{"formula": "HfSe₃", "sg": "Cmcm", "case": "(010)-plane biaxial strain: +1%", "xc": "rev-vdW-DF2", "mean atomic volume [Å^3/atom]": 24}
{"formula": "Au4Cu3In", "sg": "I4/mmm", "xc": "r2SCAN meta-GGA", "mean atomic volume [Å^3/atom]": 16}
{"formula": "BiCr₇O₁₂", "sg": "C2/m", "xc": "PBE+U", "mean atomic volume [Å^3/atom]": 11}
{"formula": "MgGa₂HfO₆", "sg": "R3", "case": "+1.5% strain applied along the [0001] axis", "xc": "MACE-MPA-0+D3(BJ) (machine-learned potential)", "mean atomic volume [Å^3/atom]": 11}
{"formula": "C₁₀H₂₂MnN₄O₁₆P₄", "sg": "P1̄", "case": "pressure: 5 GPa", "xc": "r2SCAN+rVV10", "mean atomic volume [Å^3/atom]": 8, "experimental value": "C10H22MnN4O16P4 (P-1) at ambient pressure: volume = 9.59 Å³/atom (291 K, diffraction)"}
{"formula": "NaCuBi₂O₂Se₂", "sg": "P4̄m2", "xc": "HSE06 hybrid DFT", "mean atomic volume [Å^3/atom]": 18}
{"formula": "CO₂", "sg": "P4₂/mnm", "xc": "optB86b-vdW", "mean atomic volume [Å^3/atom]": 14, "experimental value": "CO2 (Pa-3): volume = 14.82 Å³/atom (150 K, diffraction)"}
{"formula": "GaAlP₂", "sg": "P4̄m2", "case": "pressure: 2 GPa", "xc": "GGA-PBEsol", "mean atomic volume [Å^3/atom]": 20}
{"formula": "Ga₂Bi₂S₅", "sg": "P3̄m1", "xc": "r2SCAN+rVV10", "mean atomic volume [Å^3/atom]": 22}
{"formula": "Rh₆CoPt", "sg": "Cmmm", "xc": "HSE06 hybrid DFT", "remark": "doubtful", "mean atomic volume [Å^3/atom]": 14}
{"formula": "Y3Rh2ZnIn3", "sg": "P-62m", "xc": "GGA-PBEsol", "mean atomic volume [Å^3/atom]": 21}
{"formula": "V₃WSi₂C₆", "sg": "P3m1", "case": "P3m1 configuration, 8% heteroatomic pairs", "xc": "GGA-PBEsol", "mean atomic volume [Å^3/atom]": 11}
{"formula": "hexagonal WSi₂", "sg": "P6₂22", "case": "-1% strain applied along the [0001] axis", "xc": "r2SCAN meta-GGA", "mean atomic volume [Å^3/atom]": 13, "experimental value": "unstrained WSi2 (I4/mmm): volume = 13.48 Å³/atom (diffraction)"}
{"formula": "Ni3Sn-type Ti₃In", "xc": "optB86b-vdW", "mean atomic volume [Å^3/atom]": 18}
{"formula": "Nb₅V₂", "sg": "I4/mmm", "case": "(001)-plane biaxial strain: -1.2%", "xc": "GGA-PBEsol", "mean atomic volume [Å^3/atom]": 16}
{"formula": "SiGe₅O₁₂", "sg": "Cm", "case": "pressure: 1.5 GPa", "xc": "r2SCAN meta-GGA", "mean atomic volume [Å^3/atom]": 14}
{"formula": "C6H14Fe2N4O4Se2", "sg": "P-1", "xc": "rVV10", "mean atomic volume [Å^3/atom]": 11}
{"formula": "FeCu2Ga", "sg": "P4/mmm", "xc": "DFT-LDA", "mean atomic volume [Å^3/atom]": 11}
{"formula": "Mo₃Al₂", "sg": "P4/mbm", "xc": "mBEEF", "mean atomic volume [Å^3/atom]": 15}
{"formula": "GaSb", "case": "(001)-plane biaxial strain: -0.8%", "xc": "GGA-PBEsol", "mean atomic volume [Å^3/atom]": 28}
{"formula": "PtCuAsO", "sg": "P4/nmm", "xc": "r2SCAN meta-GGA", "mean atomic volume [Å^3/atom]": 17}
{"formula": "ZnAl₂B₆", "sg": "P6/mmm", "case": "P6/mmm configuration, 50% heteroatomic pairs", "xc": "r2SCAN meta-GGA", "mean atomic volume [Å^3/atom]": 9}
{"formula": "chalcopyrite AgInS2", "sg": "I-42d", "case": "-1.5% uniaxial strain along [110]", "xc": "r2SCAN meta-GGA", "mean atomic volume [Å^3/atom]": 24, "experimental value": "unstrained AgInS2 (I-42d): volume = 24.16 Å³/atom (diffraction)"}
{"formula": "CaCdOS", "sg": "P6₃mc", "case": "+1.5% strain applied along the [0001] axis", "xc": "HSE06 hybrid DFT", "mean atomic volume [Å^3/atom]": 20}
{"formula": "Hf2N", "sg": "I41/amd", "case": "+2.4% uniaxial strain along [110]", "xc": "r2SCAN meta-GGA", "mean atomic volume [Å^3/atom]": 16}
{"formula": "Lu₂SSe₂", "sg": "C2/m", "case": "ordered variant in C2/m", "xc": "GGA-PBEsol", "remark": "doubtful: it relaxed to a cell whose proportions differ from the given one's by over 8%", "mean atomic volume [Å^3/atom]": 26}
{"formula": "C15 LaOs₂", "xc": "r2SCAN meta-GGA", "mean atomic volume [Å^3/atom]": 19, "experimental value": "volume = 19.29 Å³/atom (diffraction)"}
{"formula": "CrFeB4", "sg": "P6/mmm", "xc": "r2SCAN meta-GGA", "remark": "doubtful: it relaxed to a cell whose proportions differ from the given one's by over 8%", "mean atomic volume [Å^3/atom]": 8}
{"formula": "HfAlGe", "sg": "Cmcm", "case": "(001)-plane biaxial strain: -0.75%", "xc": "PET-OMat-S (machine-learned potential)", "mean atomic volume [Å^3/atom]": 18}
{"formula": "HfZrTiN₃", "sg": "Cm", "xc": "r2SCAN meta-GGA", "mean atomic volume [Å^3/atom]": 11}
{"formula": "C₁₀H₄N₂S₂", "sg": "P2₁/c", "xc": "r2SCAN+D3(BJ)", "mean atomic volume [Å^3/atom]": 12, "experimental value": "volume = 12.86 Å³/atom (293 K, diffraction)"}
{"formula": "C₇H₅Br₂NO₂", "sg": "P1̄", "case": "pressure: 3 GPa", "xc": "r2SCAN+D3(BJ)", "mean atomic volume [Å^3/atom]": 10, "experimental value": "C7H5Br2NO2 (P-1) at ambient pressure: volume = 12.35 Å³/atom (293 K, diffraction)"}